Computed values

crystal & symmetry & functional & remark & formation energy [eV per atom] & experiment \\
\hline
TaAlRu3 & Cmcm & HSE06 & - & -0.60 & - \\
Ta2Pd & P4/nmm & HSE06 & - & -0.35 & - \\
WMo2 & P4/mmm & PET-OMat-S (machine-learned potential) & - & -0.01 & - \\
ScAl3GeO8 & Cm & PBEsol & - & -2.84 & - \\
InAl3PAs3 & P3m1 & PET-MAD-S 1.6 (machine-learned potential) & - & -0.54 & - \\
Sc3AuIn2 & P4/mmm & PET-OMat-S (machine-learned potential) & - & -0.57 & - \\
CuAu-type AgInS2 & - & PBEsol & - & -0.42 & - \\
MnFeCoSn & Pmmm & r2SCAN & doubtful & 0.01 & - \\
LaSc2NSe2 & P-3m1 & HSE06 & - & -1.77 & - \\
MgTaRh2 & I4/mmm & vdW-DF-cx & - & -0.55 & - \\
ScAgSSe & Cm & PBEsol & - & -1.18 & - \\
Ru5Ga & Cmmm & optB88-vdW & doubtful: it includes the strain energy of another functional's geometry & 0.08 & - \\
SrAg2Te2 & P-3m1 & MACE-MPA-0 (machine-learned potential) & - & -0.76 & - \\
rutile-type CaCl2 & - & WC & - & -2.46 & CaCl2 (Pnnm): formation enthalpy = -795.4 kJ/mol (quoted from a thermochemical compilation) \\
Ti6PtAl & Pm-3 & HSE06 & - & -0.46 & - \\
PdIn2 & I4/mcm & WC & - & -0.40 & - \\
CaAlNi4 & F-43m & PBEsol & - & -0.24 & - \\
Cd4Al & Immm & r2SCAN & - & 0.09 & - \\
LaNi2Al3 & P6/mmm & MACE-MPA-0 (machine-learned potential) & - & -0.59 & - \\
In5PAs3Sb & Imm2 & PBEsol & - & -0.15 & - \\
WMoSi4 & P4/nmm & r2SCAN & - & -0.39 & - \\
ScAgPb & F-43m & rSCAN & doubtful: it includes the strain energy of another functional's geometry & -0.35 & - \\
K3NaC4N4 & Fmm2 & PET-OMAD-S (machine-learned potential) & - & -0.21 & - \\
CdZn2S3 & Cc & r2SCAN & - & -0.93 & - \\
SrMgPd2Zn2 & P-3m1 & LDA & doubtful: it includes the strain energy of another functional's geometry & -0.51 & - \\
RbVOCl4 & C2 & r2SCAN & - & -1.85 & - \\
BaCa3ZnTe5 & Cm & rev-vdW-DF2 & doubtful: it includes the strain energy of another functional's geometry & -1.33 & - \\
Ag4Cu3AuSb4 & I-42m & PET-MAD-S 1.6 (machine-learned potential) & - & 0.08 & - \\
Mg4ClF7 & Pm & PBEsol & - & -3.22 & - \\
Ta6PtSn & Pm-3 & MS-PBEl & - & -0.23 & - \\
CuY3N2S2 & P-4m2 & optB88-vdW & doubtful: it includes the strain energy of another functional's geometry & -1.51 & - \\
ZrTi2S5Se & Cm & rVV10 & - & -1.45 & - \\